formula	symmetry	case	method	remark	result	lab value
full-Heusler CsK2Sb(110)	-	film thickness 6.0 Å	SCAN+rVV10	-	ionization energy 2.10 eV	CsK2Sb (Fm-3m): ionisation energy 1.93 eV (film, photoemission spectral response)
KNaCdSnS4	#5	-	r²SCAN	-	median ħω of optical transitions 6.331 eV	-
La2PtPd(11-20)	#166	film thickness 8.4 Å	HSE	doubtful: it includes the strain energy of another functional's geometry	surface energy σ 0.94 J m-2	-
Sc2HfTaC4	#10	neutral Sc-on-Hf antisite, 32-atom simulation cell	AM05	-	D(E) averaged from about 0.4 eV below to about 0.4 eV above EF 0.364 states/eV per atom	-
PbPoMnO6	P312	neutral O interstitial, 27-atom cell, from the pure elements	GGA-PBEsol	doubtful: it relaxed to a cell whose proportions differ from the given one's by over 8%	formation enthalpy 2.07 eV	-
Sb2S2Te	R3m	sheet, 1 layer	r²SCAN	doubtful: it includes the strain energy of another functional's geometry	ΔHf -0.18 eV/atom	-
Ir2Pt2Ni	#12	-	GGA-PBEsol	-	theoretical band-gap energy 0.00 eV	-
HfSnPtS6	#149	-	r²SCAN+rVV10	-	cell volume per atom 22.2 A^3/atom	-
In3Al2P2As3	#44	-	LDA	-	theoretical band-gap energy 0.51 eV	-
Hf2VSe6	#148	-	rev-vdW-DF2	-	theoretical band-gap energy 0.00 eV	-
BaPt2GeBi(010)	#11	film thickness 4.7 Å	HSE	doubtful: it includes the strain energy of another functional's geometry	surface energy σ 0.58 J m-2	-
TaNb2Mo3	#35	-	SevenNet-l3i5 (machine-learned potential)	-	B0 223 GPa	-
BaInP	#129	-	PET-OMAD-S (machine-learned potential)	-	single-crystal elastic constant C44 11.08 GPa; VRH Poisson's ratio 0.259; isotropic aggregate VP 3.388 km s⁻¹; S-wave velocity of the polycrystalline material 1.933 km s⁻¹; ΘD (elastic) 201.3 K	-
Cu4Al	P-3m1	(10-11) surface, 9.0 Å film	HSE	-	D(E) averaged from about 0.2 eV below to about 0.2 eV above EF 0.269 states/eV per atom	-
SrMgGe3	Cmcm	(110) surface, 8.5 Å film	PET-MAD-S 1.6 (machine-learned potential)	-	surface energy σ 0.78 J m-2	-
VIr3	Pm-3m	-	optB88-vdW	-	D(E) averaged from about 0.4 eV below to about 0.4 eV above EF 0.678 states/eV per atom	-
HfZrInAl	#99	neutral Hf self-interstitial, 32-atom supercell, elemental reference states	r²SCAN	-	formation enthalpy 4.44 eV	-
BaPtZn3	Cmc21	(010) surface, 18.0 Å film	r²SCAN+SOC	doubtful: the cells may differ in a second way, such as a distortion that only some of them made, so their differences needn't come from the stated change	electron work function 2.82 eV	-
LuVO4	C2/c	Ga substituting for V, 1 in 4	SCAN	-	total spin moment per cell 2 μ_B; largest on-site spin moment 0.631 μ_B	-
Hf2TiSe6	-	atomically thin sheet	LDA	-	electron affinity (EA) 5.49 eV	-
YSeF	#129	neutral Se vacancy, 24-atom supercell, elemental reference states	LDA	doubtful: it includes the strain energy of another functional's geometry	formation enthalpy 4.38 eV	-
wurtzite CdTe	P63mc	Ga substituting for Cd, 1 in 18	HSE	doubtful	ΔE_sub 1.31 eV	-
Ta2MnFe(110)	#123	film thickness 4.3 Å	GGA-PBEsol	-	D(E) averaged from about 0.2 eV below to about 0.2 eV above EF 1.176 states/eV per atom; largest on-site spin moment 0.000 μ_B	-
Ta3AlB8	#191	neutral Al vacancy, 48-atom simulation cell	optB86b-vdW	-	D(E) averaged from about 0.4 eV below to about 0.4 eV above EF 0.235 states/eV per atom	-
ScTa4Fe5	P4/mmm	(110) surface, 8.6 Å film	r²SCAN	-	net magnetic moment μ 0.51 μ_B/atom	-
Al3As2Sb	P63mc	neutral Al vacancy (next to 4 As), 48-atom cell	TPSS	doubtful: the moment doesn't fit the electron count, so bands are partly filled on this k-mesh	total spin moment per cell 0.778 μ_B; largest on-site spin moment 0.187 μ_B	-
ZrCu2In	Fm-3m	(110) surface, 6.7 Å film	SG4	-	electron work function 4.31 eV	-
E-phase TiNiSi	-	-	WC	-	D(E) averaged from about 0.4 eV below to about 0.4 eV above EF 0.537 states/eV per atom	-
HfPdAu2(001)	#59	film thickness 15.0 Å	r²SCAN	-	D(E) averaged from about 0.2 eV below to about 0.2 eV above EF 0.477 states/eV per atom	-
Gd3BiO7	#63	neutral Gd vacancy (8-fold site), 44-atom simulation cell	r²SCAN	-	total spin moment per cell 74 μ_B; largest on-site spin moment 6.753 μ_B	-
PtN2	#205	Na at the Pt position, substitution level 1/8	r²SCAN	-	ΔE_sub 2.03 eV	-
Mn4Ir3PtSn4	#215	-	r²SCAN	not the ground state	theoretical band-gap energy 0.00 eV	-